First-principles data

Within r²SCAN, tetragonal B4 La1 Ru4 (No. 86) is found to have a volume per atom of 12.7 Å³ per atom. Experimentally, it has a volume of 12.68 Å³/atom (diffraction).

Within PBEsol, double perovskite La₂MgIrO₆ is found to have a volume per atom of 12.2 Å³ per atom.

Within HSE06, orthorhombic In6 O13 Ra4 (No. 45) is found to have a volume per atom of 16.3 Å³ per atom.

Within HSE06, AgZnGaTe3 (Cm) is found to have a volume per atom of 30.3 Å³ per atom.

orthorhombic Al4 Mn3 Ru1 (No. 51) was studied in r²SCAN, where its volume per atom equals 13.7 Å³ per atom.

AgBiO2 (P21/m) was studied in vdW-DF3-opt2, where its volume per atom equals 17.9 Å³ per atom.

Within r²SCAN, Ti2TaInC2 (P63/mmc) is found to have a volume per atom of 13.7 Å³ per atom.

Within r²SCAN, orthorhombic Ge4 La2 Zr3 (No. 62) is found to have a volume per atom of 22.7 Å³ per atom.

orthorhombic Al2 Tc1 (No. 70) was studied in r²SCAN, where its volume per atom equals 14.3 Å³ per atom.

Within r²SCAN, orthorhombic Cd1 F7 Hf1 Tl1 (No. 63) is found to have a volume per atom of 16.0 Å³ per atom.

Within r²SCAN, orthorhombic Li1 O6 P1 W1 (No. 33) is found to have a volume per atom of 10.7 Å³ per atom.

Within r²SCAN, monoclinic Cu7 Li3 P4 (No. 12) is found to have a volume per atom of 13.3 Å³ per atom.